Computed values

Task: estimate the DFT-r2SCAN result for the (0001) surface plane of hexagonal strontium gallium germanide SrGaGe (P6₃/mmc).
Answer: specific surface energy 0.86 J/m2

Task: estimate the HSEsol result for chalcopyrite CuInTe₂.
Answer: total magnetic moment per atom 0.00 μB per atom

Task: estimate the DFT-r2SCAN result for orthorhombic lithium silver oxide LiAg₃O₂ (Ibam).
Answer: G 21 GPa and E 59 GPa

Q: What does r2SCAN+rVV10 give for the (010) surface of AlAsO3 (Pnma)?
A: The specific surface energy is 0.52 J/m2.

Q: What does Boltzmann equation in r2SCAN+U give for triclinic chromium oxide Cr₆O₁₁ (P1̄) (remark: without scattering by electrons or spins)?
A: The r2SCAN+U Boltzmann-transport phonon thermal conductivity anisotropy factor (highest/lowest direction) at room temperature is 1.45, the lattice thermal conductivity along the least conductive direction at room temperature (BTE, r2SCAN+U) is 16.81 W/(m K) and the average lattice thermal conductivity at room temperature (r2SCAN+U) is 20.4 W/(m K).

Q: What does r2SCAN+rVV10 give for monoclinic barium zinc arsenide Ba₃Zn₂As₄ (C2/m)?
A: The G is 29 GPa and the E is 72 GPa.

Q: What does r2SCAN+rVV10 give for Y2ZrO5 (C2/c)?
A: The D_calc is 5.35 g cm⁻³, the energy relative to competing phases is 86 meV atom⁻¹ and the E_coh is 7.43 eV atom⁻¹.

Task: estimate the DFT-HSE06 result for Ruddlesden-Popper Ca₃Ti₂O₇.
Answer: computed energy gap 4.06 eV
Experiment gives it a band gap of 3.94 eV (single crystal, 300 K, optical absorption).

Task: estimate the DFT-r2SCAN result for the (110) surface plane of vysotskite (PdS) (P4₂/m).
Answer: specific surface energy 0.99 J/m2

Task: estimate the DD-RSH-CAM with spin-orbit coupling result for orthorhombic indium aluminum nitride InAlN₂ (Pna2₁).
Answer: computed energy gap 3.18 eV
As measured, Al0.5In0.5N (alloy, wurtzite, P63mc) has an optical gap of 2.56 eV (film, sputtered on sapphire, degenerate n-type 10^20-10^21 cm-3, Burstein-Moss shifted).

Q: What does DFT-r2SCAN give for tetragonal VBO₄ (I4̄)?
A: The cell volume per atom is 14.0 A^3/atom.

Q: What does r2SCAN's bands fitted to HSE06's (with spin-orbit coupling) give for huanzalaite (MgWO₄)?
A: The band gap used in the calculation (HSE06 with spin-orbit coupling) is 4.94 eV.